Calculated properties

crystal & symmetry & system & method & result & measured \\
\hline
ZrSn2PtSe8 & P2/m & at 2 GPa & HSE12 & calculated smallest direct gap 1.132 eV & - \\
Rb2K2Mg2SnSi & Amm2 & on the lattice of Rb2K2Cd2SnSi & DFT (PBEsol) & calculated smallest direct gap 0.434 eV & - \\
Mg2SiO4 & P-3m1 & -2.4% biaxial strain in the (0001) plane, other dimensions held & MS2 & calculated smallest direct gap 5.545 eV & unstrained Mg2SiO4 (forsterite, Pnma): band gap 8.8 eV (298 K, approximate value) \\
Pb6CdS7 & I4/mmm & - & r2SCAN meta-GGA & calculated smallest direct gap 1.020 eV & - \\
YTeF & P6_3/mmc & - & r2SCANh & calculated smallest direct gap 1.889 eV & - \\
CuAuInAlTe4 & I-4 & - & HISS & calculated smallest direct gap 1.177 eV & - \\
SrIn2SnO6 & R-3 & -0.5% biaxial strain in the (0001) plane & DFT-LDA & calculated smallest direct gap 2.377 eV & - \\
C4H12Ge & Pnma & - & HISS & calculated smallest direct gap 7.549 eV; hole mass (harmonic mean over directions) 2.309 m_e & - \\
CS2 & P4_2/mnm & - & HSE06+D3 & calculated smallest direct gap 4.064 eV & - \\
BiSb3S2Se2Te2 & Pm & - & HSE06+D3 & calculated smallest direct gap 0.736 eV & - \\
MgSc2GeO6 & P-6m2 & - & optPBE-vdW & calculated smallest direct gap 1.371 eV & - \\
CSe2 & Pa-3 & - & GW (G₀W₀@PBE) & calculated smallest direct gap 4.375 eV & - \\
C4H9PO4S & Pc & +3% uniaxial strain along [001], other dimensions held & HSE06+D3(BJ) & calculated smallest direct gap 5.479 eV; hole mass (harmonic mean over directions) 1.857 m_e & - \\
Pb5Se4Te & R3m & - & HSE06 hybrid DFT & calculated smallest direct gap 2.080 eV & - \\
CsK5P2 & P3m1 & on the lattice of RbK5P2 & HSEsol & calculated smallest direct gap 0.996 eV & - \\
In4Al2P3Sb2As & R3 & -1.5% biaxial strain in the (10-10) plane & GW (G₀W₀@r2SCAN) & calculated smallest direct gap 0.534 eV & - \\
Sn3Cl8 & P2_1/c & - & r2SCAN+rVV10 & calculated smallest direct gap 2.252 eV & - \\
KLuS2 & R-3m & - & HSE06 hybrid DFT & calculated smallest direct gap 4.278 eV; hole mass (harmonic mean over directions) 0.508 m_e & - \\
Sr3CdO4 & Pm-3m & - & DD-r2SCANH+SOC & calculated smallest direct gap 3.012 eV & - \\
stibnite-type Bi2S3 & - & +1.5% biaxial strain in the (100) plane & CAM-B3LYP & calculated smallest direct gap 4.604 eV & Bi2S3 (Pnma): smallest direct gap 1.7 eV (electrodeposited film) \\
B1 CdO & - & -1% biaxial strain in the (001) plane & HSE06 hybrid DFT & calculated smallest direct gap 2.280 eV; energy relative to the unstrained cell 1.720 meV/atom; mean in-plane stress, positive in tension -2.168 GPa & CdO (Fm-3m): smallest direct gap 2.26 eV (polycrystal, optical, degenerate n-type, annealed at 900 C, Burstein shifted, photocurrent spectroscopy) \\
Na3InCl6 & R3 & at 3 GPa & HSE06 hybrid DFT & calculated smallest direct gap 5.369 eV & - \\
C2H2N4O12 & P2_1/c & +2.4% biaxial strain in the (010) plane, other dimensions held & DD-RSH-CAM & calculated smallest direct gap 9.605 eV & - \\
orthorhombic-I HfO2 & Pbca & - & AK13 & calculated smallest direct gap 5.288 eV & HfO2 (monoclinic, P21/c): smallest direct gap 5.61 eV (powder, 300 K, diffuse reflectance) \\